Task: estimate the revPBE result for the (11-20) surface of ZnCdPF (space group P-6m2, No. 187) (6.1 Å film) (remark: doubtful: it includes the strain energy of another functional's geometry).
Answer: surface energy γ 0.16 J/m²

Q: What does DFT-r2SCAN give for SrAlSnH (space group P3m1)?
A: The formation enthalpy is -0.55 eV atom⁻¹.

Q: What does r²SCAN+rVV10 give for a neutral Ge-site vacancy in GeO (space group P4/nmm, No. 129) (32-atom cell)?
A: The average outward breathing displacement of the defect's nearest neighbours is 0.166 Å and the max. displacement of host atoms is 0.167 Å.

Task: estimate the HSE06+D3(BJ) result for Ga6AlAs6Sb (space group P1).
Answer: calculated widest gap in the density of states around E$_F$ 1.181 eV and calculated E$_{LUMO}$ − E$_{HOMO}$ 1.181 eV

Q: What does DFT-r2SCAN give for the (10-10) surface of YRe2 (space group P63/mmc) (9.4 Å film)?
A: The vacuum work function is 3.11 eV.

Q: What does DFT-r2SCAN give for a Sb atom occupying a Mo lattice site (site 2 of 2) in MoAs (space group P6$_3$/mmc, No. 194) (1 in 16) (remark: doubtful)?
A: The substitutional energy is 3.85 eV.

Q: What does r²SCAN+D3(BJ) give for a neutral Bi-on-Se antisite in skippenite (Bi$_2$Se$_2$Te) (35-atom cell)?
A: The average outward breathing displacement of the defect's nearest neighbours is -0.032 Å and the max. displacement of host atoms is 0.111 Å.

Task: estimate the DFT-PBE result for the (0001) surface of GaCu$_3$ (space group P6$_3$/mmc, No. 194) (6.4 Å film).
Answer: vacuum work function 4.74 eV

Q: What does WC give for the (0001) surface of hexagonal BiNa$_3$ (space group P6$_3$/mmc, No. 194) (14.4 Å film) (remark: doubtful: it includes the strain energy of another functional's geometry)?
A: The surface energy γ is 0.26 J/m².

Task: estimate the DFT-PBEsol result for ordered BaTe$_{0.5}$Se$_{0.5}$ (space group P4/mmm, No. 123).
Answer: volume per atom 38.9 Å³/atom

Q: What does DFT-PBE give for neutral N at an interstitial site in Ti$_8$Li$_3$O$_{16}$ (space group P-4m2, No. 115) (27-atom cell, from the pure elements) (remark: doubtful: it includes the strain energy of another functional's geometry)?
A: The defect formation energy is 2.85 eV.

Q: What does DFT-HSE06 give for Sb substituting for Sn (next to 2 S and 4 Se) in a sheet of Sn2GeSSe5 (1 in 6) (remark: doubtful)?
A: The ionization potential (IP) is 5.70 eV.

Q: What does DFT-r2SCAN give for a neutral P-on-As antisite (site 1 of 3) in Ga$_6$NP$_2$As$_3$ (space group Cm, No. 8) (36-atom cell, from the pure elements)?
A: The defect formation energy is -0.23 eV.

Q: What does PBE+D3(BJ) give for an ultrathin sheet of MoSeS (space group C2/m, No. 12) (2 layers)?
A: The cleavage energy is 0.56 J/m².

Task: estimate the DFT-PBEsol result for NiCuAl (space group P3m1).
Answer: electronic density of states near the Fermi level (within about 0.4 eV) 0.580 states/eV per atom

Q: What does DFT-PBEsol give for the (110) surface of MgO (space group Fm-3m) (10.4 Å film)?
A: The average nearest-neighbor distance ⟨d$_{NN}$⟩ is 2.051 Å, the film thickness measured between the outermost atomic centers is 8.850 Å and the minimum interatomic distance is 2.007 Å.

Task: estimate the PET-MAD-S 1.6 (machine-learned potential) result for the (010) surface of orthorhombic PbCl$_2$ (9.0 Å film).
Answer: surface energy γ 0.16 J/m²

Task: estimate the DFT-PBEsol result for CdCN$_2$ (space group C2/m, No. 12).
Answer: volume per atom 13.1 Å³/atom
Measurements on CdCN2 (R-3m) find a volume of 13.10 Å³/atom (diffraction).

Q: What does DFT-r2SCAN give for CuCo2S4 (space group Fd-3m)?
A: The cell length a is 9.424 Å, the density ρ is 4.914 g/cc, the average nearest-neighbor distance ⟨d$_{NN}$⟩ is 2.241 Å and the average distance from Cu to its 4 nearest neighbors is 2.239 Å.
Experiment gives it a = 9.477 Å (cubic) and a density of 4.8 g/cm³ (carrollite).

Q: What does DFT-PBE give for Bi substituting for Te in wurtzite CdTe (space group P63mc) (under -3% of biaxial strain in the (0001) plane, 5.56% Bi)?
A: The cell length a is 4.535 Å, the lattice parameter c is 7.882 Å, the ⟨d$_{NN}$⟩ (dopant site, 4-fold coordination) is 2.853 Å and the atomic volume change ΔΩ/Ω$_0$ is 0.559 %.

Q: What does LDA+U give for CrSBr (space group Pmmn, No. 59)?
A: The largest atomic spin magnetic moment is 2.862 μ_B.
When CrSBr (Pmmn) is measured, the ordered moment is 3.09 μB (orthorhombic FeOCl-type, for Cr, 1.8 K, neutron powder diffraction).

Q: What does DFT-PBE give for the (11-20) surface of AlGa$_2$N$_3$ (space group P3m1, No. 156) (6.4 Å film)?
A: The electron affinity is 3.96 eV.

Q: What does DFT-r2SCAN give for an ultrathin sheet of ordered WSe$_{0.25}$S$_{1.75}$ (remark: doubtful)?
A: The ionization potential (IP) is 5.95 eV.

Task: estimate the DFT-PBE result for the (110) surface of NiPdSi$_2$ (space group P4mm, No. 99) (6.8 Å film).
Answer: vacuum work function 4.71 eV